## W-Co-Cu-Al compound W2CoCuAl4 in R-3m
vdW-DF-cx results
density of states within about 0.2 eV of the Fermi energy: 0.809 states/eV per atom

## Mn-Al compound MnAl in P4/mmm, +3% uniaxial strain along [110]
BLYP results
density of states within about 0.2 eV of the Fermi energy: 0.552 states/eV per atom
average v_F: 4.502 10⁵ m/s
spin polarization near the Fermi level: -42.48 %
max. atomic spin moment m_s: 2.198 Bohr magnetons
expt.: unstrained MnAl (τ, P4/mmm): ordered moment = 1.94 μB (for Mn)

## Co-Ni-Cu compound CoNi2Cu2 in Imm2
DFT-PBEsol results
density of states within about 0.2 eV of the Fermi energy: 0.922 states/eV per atom
spin polarization near the Fermi level: -59.33 %
max. atomic spin moment m_s: 1.655 Bohr magnetons

## Ge7C in Pmm2, +1% biaxial strain in the (010) plane
OFR2 results
density of states within about 0.2 eV of the Fermi energy: 0.062 states/eV per atom

## Fe-Co-Sn compound Fe2Co2Sn in R-3m
DFT-r2SCAN results
density of states within about 0.2 eV of the Fermi energy: 0.518 states/eV per atom
spin polarization near the Fermi level: -42.95 %
G_VRH: 74.92 GPa
E_Hill: 193.6 GPa
stiffness matrix element C11: 284.8 GPa
stiffness matrix element C12: 96.67 GPa

## TaRu3 in I4/mmm, on the lattice of TaAl3
DFT-r2SCAN results
density of states within about 0.2 eV of the Fermi energy: 1.204 states/eV per atom
average v_F: 3.733 10⁵ m/s
G_VRH: 100.8 GPa
E_Hill: 261.7 GPa
stiffness matrix element C11: 332.1 GPa
stiffness matrix element C12: 233.0 GPa

## Co-Pd-Ni compound Co5PdNi2 in R3m
SOGGA results
density of states within about 0.2 eV of the Fermi energy: 1.213 states/eV per atom
spin polarization near the Fermi level: -72.89 %
max. atomic spin moment m_s: 1.739 Bohr magnetons

## Mn-Ga compound MnGa4 in Im-3m, +4.5% shear strain between [110] and [001]
v2-sregTM results
remark: not the ground state
density of states within about 0.2 eV of the Fermi energy: 0.311 states/eV per atom
spin polarization near the Fermi level: 56.00 %
max. atomic spin moment m_s: 0.887 Bohr magnetons
expt.: MnGa4 (Im-3m): ordered moment = 0.8 μB (for Mn, at 1.5 K, by neutron powder diffraction, on a polycrystal)

## Pt-Cu-Sn compound Pt4Cu3Sn in I4/mmm
AM05 results
density of states within about 0.2 eV of the Fermi energy: 0.344 states/eV per atom

## tantalum nitride (Ta4N5) in I4/m, -4.5% uniaxial strain along [100]
DFT-PBEsol results
density of states within about 0.2 eV of the Fermi energy: 0.177 states/eV per atom
E_strained − E_unstrained: 41.59 meV atom⁻¹
uniaxial stress (tension positive): -27.34 GPa

## Na-Hg-Ca-Bi compound Na2Hg2CaBi2 in R-3m, +1% biaxial strain in the (0001) plane
DFT-HSE06 results
density of states within about 0.2 eV of the Fermi energy: 0.289 states/eV per atom
E_strained − E_unstrained: 1.304 meV atom⁻¹
⟨σ_∥⟩ (tension positive): 0.677 GPa

## copper indium selenide (CuInSe2) in R-3m
DFT-HSE06 results
density of states within about 0.2 eV of the Fermi energy: 0.273 states/eV per atom
average v_F: 3.858 10⁵ m/s

## Fe3Al in Fm-3m, +1.5% uniaxial strain along [110]
LDA (VWN) results
density of states within about 0.2 eV of the Fermi energy: 1.035 states/eV per atom
average v_F: 2.069 10⁵ m/s
spin polarization near the Fermi level: -15.04 %
max. atomic spin moment m_s: 2.278 Bohr magnetons
expt.: unstrained Fe3Al (Fm-3m): ordered moment = 1.46 μB (for Fe, Fe II site, average)

## AgAu2Sn in Cmc21
DFT-HSE06 results
remark: doubtful
density of states within about 0.2 eV of the Fermi energy: 0.279 states/eV per atom

## Mn2MoS2Se4 in P3m1
DFT-r2SCAN results
density of states within about 0.2 eV of the Fermi energy: 0.217 states/eV per atom
spin polarization near the Fermi level: 96.97 %
max. atomic spin moment m_s: 3.414 Bohr magnetons

## V7Ge in I4/mmm
DFT-PBEsol results
density of states within about 0.2 eV of the Fermi energy: 1.372 states/eV per atom